Computed values

compound; space group; case; theory; remark; result; experiment
C15 NbCo₂; No. 227; -; LDA; -; "spin moment of Nb 0.00 μB; spin moment of Co 0.00 μB"; -
antiperovskite MgNi₃C; -; -; r2SCAN+rVV10; -; volume 10.8 Å³/atom; -
B4 ZnO; -; -; rVV10; -; "longitudinal speed of sound 5.83 km/s; transverse speed of sound 2.72 km/s; Debye temperature 393 K"; longitudinal speed of sound = 6.37 km/s (303 K), transverse speed of sound = 2835 m/s (ceramic, microwave sintered, extrapolated to zero porosity, ultrasonic velocity), Debye temperature = 416 K (wurtzite, extrapolated to 0 K)
K3Ta2AsSe11; Cc; -; AM05; -; "lattice constant a 14.977 Å; lattice constant b 13.389 Å; lattice constant c 9.901 Å; cell angle β 98.23 degrees"; -
rock-salt TiN; Fm-3m; -; B3LYP; -; "isotropic shear modulus 193 GPa; isotropic Young's modulus 475 GPa; isotropic Poisson's ratio 0.228; elastic constant C11 577 GPa; elastic constant C12 149 GPa; elastic constant C13 149 GPa"; shear modulus = 173 GPa (Brillouin scattering), Young's modulus = 343 GPa, Poisson's ratio = 0.19 (cubic), C11 = 631 GPa (cubic), C12 = 165 GPa (cubic)
zinc-blende ZnS; No. 216; -; r2SCAN+D3; -; "elastic constant C33 110 GPa; elastic constant C44 50.5 GPa; elastic constant C66 50.5 GPa"; C44 = 44.83 GPa (zinc blende)
Gd-211 (BaGd₂CuO₅); -; -; r2SCANh; -; energy of formation -2.93 eV/atom; -
CeCu₂Si₂; No. 139; -; optB88-vdW; -; volume 16.6 Å³/atom; volume = 16.59 Å³/atom (198 K, diffraction)
BaCu2GeS4; P3121; -; BEEF-vdW; -; calculated band gap 0.98 eV; band gap = 2.47 eV (powder)
α-AlO(OH); -; -; HSE06+D3; -; "isotropic shear modulus 128 GPa; isotropic Young's modulus 307 GPa; isotropic Poisson's ratio 0.195; elastic constant C11 367 GPa; elastic constant C12 98.0 GPa; elastic constant C13 83.4 GPa"; shear modulus = 117.2 GPa (by Brillouin spectroscopy, on a single crystal)
rutile OsO₂; -; -; HSE06+D3; -; spin moment of Os 0.86 μB; -
Tl; P63/mmc; -; vdW-DF-cx; -; bulk modulus 36 GPa; bulk modulus = 35.9 GPa (300 K)
CuMnO2; C2/m; on the r2SCAN+U structure; G0W0 from r2SCAN; -; calculated band gap 1.53 eV; -
Li2MoO3(TeO3); P21/c; on the r2SCAN structure; CAM-B3LYP; -; calculated least direct gap 7.41 eV; -
montebrasite (LiAl(PO₄)(OH)); -; -; LDA; of the electrons alone, at long wavelengths; "refractive index 1.68; birefringence 0.0354"; refractive index = 1.636 (montebrasite, at 589 nm, greatest principal value)
Y₃Al₅O₁₂ garnet; -; -; r2SCAN+D3; -; bulk modulus 191 GPa; bulk modulus = 186 GPa (garnet)